With DFT-LDA, we obtain for Ga3AlAs4 (Amm2) a calculated bandgap of 0.7 eV. In the lab, Ga0.75Al0.25As (alloy, F-43m) shows a band gap of 1.81 eV (film, 300 K, direct, reflectivity).
With HSE06 hybrid DFT, we obtain for In4AlSb4As (Imm2) a calculated bandgap of 0.5 eV.
With DFT-LDA, we obtain for hexagonal molybdenum ditelluride (uniaxial strain ε = +0.5% along [11-20]) a calculated bandgap of 0.7 eV. Experimentally, unstrained MoTe2 (2H (alpha), P63/mmc) has a band gap of 0.96 eV (77 K, scanning tunneling spectroscopy).
Calculations on AgCs2AlF6 (Fm-3m) with DD-RSH-CAM yield a calculated bandgap of 9.1 eV.
Calculations on Sr2ThCu2S5 (C2/m) with r2SCAN meta-GGA yield a calculated bandgap of 1.2 eV.
With HSE06+D3(BJ), we obtain for LuHBr (R-3m) a calculated bandgap of 0.0 eV.
With HSE06 hybrid DFT, we obtain for Rb2NaAgTiSe4 (C222) (external pressure of 2 GPa) a calculated bandgap of 2.2 eV.
Calculations on TiPd5Si4 (P4/mmm) with HSE06 hybrid DFT yield a calculated bandgap of 0.0 eV.
Calculations on YInS3 (Cm) with HSE06+D3(BJ) yield a calculated bandgap of 2.0 eV.
With r2SCAN+D3(BJ), we obtain for Bi4Se2S (R-3m) (external pressure of 1.5 GPa) a calculated bandgap of 0.0 eV.
With DFT-LDA, we obtain for Be2Hg4TeSe5 (Cm) (remark: doubtful: the gap is so narrow that the bands may be crossed or inverted) a calculated bandgap of 0.1 eV.
With HSE06 hybrid DFT, we obtain for NiAu2CuSn2 (Immm) (uniaxial strain ε = +2.25% along [001]) a calculated bandgap of 0.0 eV.
With HSE06+D3, we obtain for Sb2S2Se (R-3m) (-2.25% (0001) biaxial strain, out-of-plane dimension fixed) a calculated bandgap of 0.9 eV. Experimentally, Sb2S2Se (alloy, Pnma) has a band gap of 1.42 eV (film, optical transmission).
With r2SCANh, we obtain for B2Cl3I3 (Pm) a calculated bandgap of 4.1 eV.
With HSE12+SOC, we obtain for LaY2Rh3C6 (C2) a calculated bandgap of 0.0 eV.
Calculations on CaIn2SnO6 (R3) (external pressure of 9 GPa) with DFT (PBEsol) yield a calculated bandgap of 2.0 eV.